Calculated properties

Q: What does revPBE+D3 give for B1 KF?
A: The lattice parameter along the a axis is 5.410 Å.
As measured, KF (Fm-3m) has a = 5.347 Å (298 K).

Task: estimate the LAK result for La2ZrS5 in Pnma, No. 62.
Answer: lattice parameter along the a axis 11.872 Å, lattice parameter b 8.243 Å and c 7.574 Å
Measurements on it find a = 11.478, b = 8.201, c = 7.38 Å (100 K, diffraction, on the paper's own axes).

Q: What does DFT (r2SCAN) give for Er3Al5O12 in Ia-3d?
A: The lattice parameter along the a axis is 11.932 Å.
Measurements on it find a = 11.98 Å (garnet).

Task: estimate the optB88-vdW result for skutterudite RhAs3.
Answer: lattice parameter along the a axis 8.580 Å
Measurements on it find a = 8.443 Å.

Q: What does vdW-DF3-opt2 give for tetragonal NdVO4?
A: The lattice parameter along the a axis is 7.354 Å and the c is 6.436 Å.
Experimentally, it has a = 7.329, c = 6.436 Å (zircon).

Task: estimate the optB86b-vdW result for SbAs in R3m, No. 160.
Answer: lattice parameter along the a axis 4.082 Å and c 10.835 Å
Measurements on SbAs (R3m) find a = 4.066, c = 10.889 Å (single crystal, 295 K, single-crystal X-ray diffraction).

Q: What does AM05 give for Na2CdGe2S6 in Cc, No. 9?
A: The lattice parameter along the a axis is 7.443 Å, the lattice parameter b is 12.720 Å, the c is 11.661 Å and the β angle is 99.39 degrees.

Q: What does r2SCAN+rVV10 give for orthorhombic Ruddlesden–Popper La4Ni3O10 in Cmce, No. 64?
A: The lattice parameter along the a axis is 5.390 Å, the lattice parameter b is 27.774 Å and the c is 5.475 Å.
Experiment gives it a = 5.413, b = 27.96, c = 5.462 Å (diffraction, on the paper's own axes).

Q: What does DFT (r2SCAN) give for α-WCl6?
A: The lattice parameter along the a axis is 6.273 Å and the c is 17.192 Å.
In the lab, it shows a = 6.088, c = 16.68 Å (α).

Q: What does DFT-PBE give for CoGa2O4 in Imma?
A: The lattice parameter along the a axis is 5.792 Å, the lattice parameter b is 6.012 Å and the c is 8.497 Å.

Task: estimate the PBE0 result for Na2ZnGe2S6 in Cc, No. 9.
Answer: lattice parameter along the a axis 7.412 Å, lattice parameter b 12.480 Å, c 11.675 Å and β angle 102.59 degrees

Task: estimate the r2SCANh result for Nd10OSe14 in I41/acd, No. 142.
Answer: lattice parameter along the a axis 15.712 Å and c 20.781 Å
As measured, it has a = 15.598, c = 20.629 Å (293 K, diffraction).

Task: estimate the BEEF-vdW result for CsCuS6 in P-1, No. 2.
Answer: lattice parameter along the a axis 7.616 Å, lattice parameter b 11.147 Å, c 11.559 Å, unit cell angle ∠(b, c) 74.39 degrees, β angle 84.64 degrees and unit-cell parameter γ 77.54 degrees

Task: estimate the hybrid DFT (HSE06) result for terbium iron garnet (Tb3Fe5O12).
Answer: lattice parameter along the a axis 12.396 Å
As measured, it has a = 12.434 Å (garnet, 290 K, neutron powder diffraction).

Q: What does revPBE give for HgIn2Te4 in I-42m?
A: The lattice parameter along the a axis is 6.405 Å and the c is 13.232 Å.
Measurements on HgIn2Te4 (I-42m) find a = 6.186, c = 12.37 Å (defect stannite).

Q: What does PBE0 give for ZrW2O8 in P213, No. 198?
A: The lattice parameter along the a axis is 9.199 Å.
Experiment gives ZrW2O8 (P213) a = 9.159 Å (cubic).

Task: estimate the HSE06+D3 result for delafossite CuGaO2 in R-3m, No. 166.
Answer: lattice parameter along the a axis 2.947 Å and c 17.070 Å
Measurements on CuGaO2 (R-3m) find a = 2.98 Å (delafossite).

Task: estimate the r2SCAN+D4 result for BN in F-43m.
Answer: lattice parameter along the a axis 3.603 Å
In the lab, it shows a = 3.62 Å (zincblende, 298 K).

Q: What does revPBE+D3 give for NaSmP2S6 in P21/c, No. 14?
A: The lattice parameter along the a axis is 11.302 Å, the lattice parameter b is 7.194 Å, the c is 10.894 Å and the β angle is 111.35 degrees.

Q: What does HSE06+D3 give for Ca2N in R-3m, No. 166?
A: The lattice parameter along the a axis is 3.542 Å and the c is 18.692 Å.
In the lab, it shows a = 3.624, c = 19.1 Å (powder diffraction).

Task: estimate the r2SCAN+rVV10 result for wurtzite ZnS in P63mc, No. 186.
Answer: lattice parameter along the a axis 3.791 Å and c 6.223 Å
Measurements on it find a = 3.811, c = 6.234 Å (wurtzite, from (10-10) surface unit mesh, LEED intensity analysis).

Task: estimate the DFT-PBE result for Ba3Bi2TeO9 in P-3c1, No. 165.
Answer: lattice parameter along the a axis 6.262 Å and c 15.000 Å
Experimentally, it has a = 6.183, c = 14.864 Å (diffraction).

Q: What does DFT (r2SCAN) give for AuCu3-type YPd3?
A: The lattice parameter along the a axis is 4.102 Å.
When it is measured, a = 4.073 Å (diffraction).

Q: What does MS2 give for hexagonal close-packed Tc?
A: The lattice parameter along the a axis is 2.726 Å and the c is 4.375 Å.
In the lab, it shows a = 2.74, c = 4.398 Å (hcp, 298 K).